Calculations on ordered Sb2Se1.5S1.5 in P2_1/m, monoclinic with r2SCAN+rVV10 yield a computed minimum direct band gap of 1.28 eV. Measurements on Sb2Se1.5S1.5 (alloy, Pnma) find a band gap of 1.33 eV (nanostructure, optical absorption).
With DFT-HSE06, we obtain for BiSbCl8 in P2 a computed minimum direct band gap of 2.48 eV.
Calculations on the cobalt tin fluoride CoSnF7 in P-1, triclinic with HSE06+D3 yield a computed minimum direct band gap of 3.85 eV and a crystal density of 4.17 g/cm³.
With DFT-HSE06, we obtain for Cu2ZnFeAl3Te8 in Cmm2, orthorhombic a computed minimum direct band gap of 1.16 eV and a computed SOC-corrected band gap of 0.95 eV.
Calculations on tungsten trioxide in P6_3, hexagonal with DFT-HSE06 yield a computed minimum direct band gap of 3.26 eV and a computed SOC-corrected band gap of 3.22 eV. When WO3 (P21/c) is measured, the smallest direct gap is 3.5 eV (direct optical gap, photoelectrochemical). When WO3 (monoclinic, P21/c) is measured, the band gap is 2.8 eV.
With DFT-r2SCAN, we obtain for the calcium zinc hafnium nitride CaZnHf2N4 in P-3m1, trigonal a computed minimum direct band gap of 2.09 eV.
With DFT-HSE06, we obtain for NiVO2 in R-3m a computed minimum direct band gap of 2.37 eV, a crystal density of 6.14 g/cm³ and a decomposition energy (negative if stable) of 153 meV per atom.
With DFT-HSE06, we obtain for CsAuGeS4 in P4_2/mnm, tetragonal a computed minimum direct band gap of 2.58 eV and a computed SOC-corrected band gap of 2.58 eV.
Calculations on NaC2O2 in P2_1/c, monoclinic with DFT-HSE06 yield a computed minimum direct band gap of 4.06 eV.
With DFT-r2SCAN, we obtain for olivine-type lithium magnesium phosphate a computed minimum direct band gap of 6.48 eV.
Calculations on the barium vanadium selenide Ba2V2Se5 in C2/m, monoclinic with DFT-r2SCAN yield a computed minimum direct band gap of 0.47 eV.
With DFT-HSE06, we obtain for Li2Ba4TiTcO6F6 in I4/mmm, tetragonal a computed minimum direct band gap of 2.64 eV.
With DFT-r2SCAN, we obtain for the zinc palladium scandium fluoride ZnPdScF7 in C222_1, orthorhombic a computed minimum direct band gap of 2.11 eV.
With r2SCAN+rVV10, we obtain for GeB2Se5 in P-4m2 a computed minimum direct band gap of 0.72 eV.
With DFT-HSE06, we obtain for magnesium orthovanadate in Cmce, orthorhombic a computed minimum direct band gap of 4.97 eV. Experimentally, Mg3V2O8 (Cmce) has an optical gap of 3.85 eV (fundamental absorption boundary, optical absorption).
With DFT-HSE06, we obtain for germanium nitride in Cmcm, orthorhombic a computed minimum direct band gap of 1.28 eV and a computed SOC-corrected band gap of 0.65 eV.